Simulation summary

Formula, Space group, Case, Theory, Remark, Volume [Å³ per atom], measured
Ba2ZrTiO6, Fm-3m, -, OFR2, -, 14, -
MgTiIrGa, F-43m, -, MACE-MPA-0+D3(BJ) (machine-learned potential), -, 15, -
Li2AlRhO4, P2/m, -, SevenNet-0 (machine-learned potential), -, 9, -
CdTl4P4S, R3m, -, DFT-r2SCAN, -, 27, -
1T-HfSe2, P-3m1, -2% uniaxial strain along [0001], r2SCAN+D3(BJ), -, 25, -
D022 MoNi3, -, -, DFT-PBEsol, -, 11, MoNi3 (Pmmn): volume 11.90 Å³/atom (diffraction)
Mg4LaZn3, P4/mmm, -, HISS, -, 23, -
Zr6MoW3, Amm2, -, HISS, doubtful: this method may have relaxed the cell to another structure than the given one, 20, -
In4As3N, Pm-3m, -, DFT-PBEsol, -, 20, -
La2PtAl3, R-3m, pressurized to 0.5 GPa, PET-MAD-S 1.6 (machine-learned potential), -, 21, -
CoV, Pm-3m, -, r2SCAN+rVV10, -, 12, -
LiAlO2, I-42d, -, DFT-r2SCAN, -, 10, "LiAlO2 (P41212): volume 10.43 Å³/atom (345 K, diffraction)"
MoGeSi, C2/m, -, SevenNet-l3i5 (machine-learned potential), -, 15, -
Fr2CuCl5, P4/mmm, -, DFT-r2SCAN, -, 35, -
TiAuAl, F-43m, -, DFT-PBEsol, -, 18, -
Ba2ZnGa, P4/mmm, -, mBEEF, -, 34, -